First-principles data

Crystal; Symmetry; Case; Functional; Remark; Result; lab value
NaMgGe; #129; -; r2SCAN; doubtful; density of states within about 0.2 eV of the Fermi level 0.461 states/eV per atom; -
hexagonal HfB2; -; -; MACE-MPA-0 (machine-learned potential); -; volume 10.0 Å³/atom; volume 9.90 Å³/atom (diffraction)
Ti2Ag; I4/mmm; -; PBEsol; without LO-TO splitting; highest zone-center phonon 297 cm-1; -
NbWC; #129; -; r2SCAN; -; volume 13.1 Å³/atom; -
Ca3Sb2; P-3m1; -; MACE-MPA-0 (machine-learned potential); doubtful: it relaxed to a cell whose proportions differ from the given one's by over 8%; volume 33.9 Å³/atom; -
NaNbS2; #194; -0.5% uniaxial deformation along [0001]; r2SCAN; -; electron effective mass 0.57 m_e; -
MgZnSe2; #156; -; PET-OMat-S (machine-learned potential); without LO-TO splitting; highest zone-center phonon 280 cm-1; -
Ti2CN; #166; keeping the Hf2CN lattice; PBEsol; -; "mean distance to the nearest neighbour 2.272 Å; mean distance from the Ti site to its 6 nearest neighbours 2.279 Å"; -